When Pd7Cd (space group Fm-3m) (ε_biax = +1.2% in the (110) plane) is calculated with DFT-HSE06, the V/N is 15.6 Å^3/atom.
When Ba2ZrO2Se2 (space group I4/mmm) is calculated with DFT-HSE06, the bulk modulus is 67 GPa.
We ran DFT-PBEsol on Sb2B3N5 (space group I-4m2) and found that its lowest zone-centre optic mode frequency (negative when imaginary) is -112.6 cm-1.
We ran DFT-HSE06 on Y2Zr2O7 (space group C2/m) and found that its theoretical bandgap energy is 6.02 eV.
We ran DFT-PBEsol on AuSbO2 (space group R-3m) (remark: without LO-TO splitting) and found that its highest phonon wavenumber at q = 0 (without LO–TO splitting) is 588 cm-1.
We ran PET-OMat-S (machine-learned potential) on Ti5Cr3C2N2 (space group C2) and found that its E_f is -0.70 eV atom⁻¹.
When GeSi5 (space group C222) is calculated with DFT-r2SCAN, the V/N is 20.5 Å^3/atom.
When BaTeBr (space group Immm) is calculated with MS1, the theoretical lowest direct bandgap is 1.141 eV.
When CoPdB2 (space group P21/c) is calculated with PBEsol+DMFT, the max. long-lived d moment (PM state) is 0.186 μB, the max. instantaneous d moment is 1.435 μB and the mass enhancement factor is 1.282.
When CsCdCoH6 (space group P312) (pressurized to 9 GPa) is calculated with AM05 (remark: doubtful), the orientationally averaged effective hole mass (harmonic average) is 7.402 m_0.
When Cu2HfSe3 (space group C2/m) is calculated with PET-OMat-S (machine-learned potential), the bulk modulus is 47 GPa.
We ran DFT-PBEsol on LaPdO4 (space group P-1) and found that its DOS within ~0.2 eV of EF is 0.618 states/eV per atom.
When HfSc5Ru8In2 (space group P2/m) is calculated with r2SCAN+SOC, the DOS within ~0.4 eV of EF is 0.760 states/eV per atom.
When HfTiNbSn (space group P4mm) is calculated with PBEsol+SOC, the V/N is 18.9 Å^3/atom.
When PbGa2Se2Te2 (space group Cccm) is calculated with DFT-PBEsol, the lowest zone-centre optic mode frequency (negative when imaginary) is 16.74 cm-1.
We ran GAM on Ru8Sn (space group I4/mmm) and found that its DOS within ~0.2 eV of EF is 0.913 states/eV per atom.
We ran rVV10 on TiVS4 (space group P-3m1) and found that its lowest zone-centre optic mode frequency (negative when imaginary) is -57.28 cm-1.
When TaPd9Ga2 (space group I4/mmm) (I4/mmm ordering, 56% unlike pairs) is calculated with DFT-r2SCAN, the V/N is 14.9 Å^3/atom.
When BiGaWO6 (space group P312) is calculated with DFT-r2SCAN (remark: doubtful: two programs disagree under PBEsol), the E_f is -1.98 eV atom⁻¹.
When MgGa2O4 (space group Pnma) (+1.12% shear strain between [100] and [010]) is calculated with DFT-r2SCAN, the average nearest-neighbor distance ⟨dNN⟩ is 1.976 angstrom, the minimum first-shell distance around O is 1.909 angstrom and the longest O–neighbour distance in the first coordination sphere is 2.332 angstrom.
We ran DFT-PBEsol on ramsdellite TiO2 (space group Pnma) and found that its theoretical lowest direct bandgap is 2.680 eV. As measured, TiO2 (anatase, I41/amd) has a smallest direct gap of 3.98 eV (experiment quoted from earlier work).
When RbGeTe2 (space group I4/mcm) is calculated with DFT-r2SCAN, the E_f is -0.56 eV atom⁻¹.
We ran DFT-PBEsol on WCoNi6 (space group Fmmm) and found that its V/N is 10.9 Å^3/atom.
When Ni3Cu2 (space group R-3m) is calculated with HISS, the theoretical bandgap energy is 0.00 eV.
We ran SevenNet-l3i5 (machine-learned potential) on Fe7Cu (space group Fm-3m) and found that its arithmetic mean of the Voigt and Reuss shear moduli is 33.40 GPa, its polycrystalline Young's modulus (Hill) is 90.62 GPa, its elastic stiffness constant C11 is 112.2 GPa, its elastic stiffness constant C12 is 101.7 GPa, its elastic stiffness constant C44 is 87.80 GPa and its polycrystalline Poisson's ratio ν (Hill average) is 0.356.
We ran DFT-r2SCAN on CdSnSTe (space group P4/mmm) (pressurized to 2 GPa) and found that its DOS within ~0.2 eV of EF is 0.153 states/eV per atom and its average Fermi velocity is 7.947 10⁵ m/s.
We ran HSE06+D3 on CSe2 (space group P42/mnm) and found that its theoretical bandgap energy is 3.28 eV.
When HfNi2Si2 (space group I4/mmm) is calculated with vdW-DF2, the DOS within ~0.2 eV of EF is 0.536 states/eV per atom.
When Au2CdGeS4 (space group Pmn21) (-1.6% biaxial strain in the (100) plane) is calculated with DFT-r2SCAN, the energy relative to the unstrained structure is 2.137 meV/atom and the mean biaxial stress (tension positive) is -0.855 GPa.
When PbGe4S2Te3 (space group Cm) is calculated with SevenNet-l3i5 (machine-learned potential) (remark: without LO-TO splitting), the highest phonon wavenumber at q = 0 (without LO–TO splitting) is 249 cm-1.
We ran HSEsol+SOC on CaOF (space group C2/m) and found that its V/N is 12.7 Å^3/atom.
When AlB2-type CrB2 (space group P6/mmm) (-1% [0001] uniaxial strain) is calculated with SevenNet-l3i5 (machine-learned potential), the V/N is 7.6 Å^3/atom. Experimentally, unstrained CrB2 (P6/mmm) has a volume of 7.82 Å³/atom (diffraction).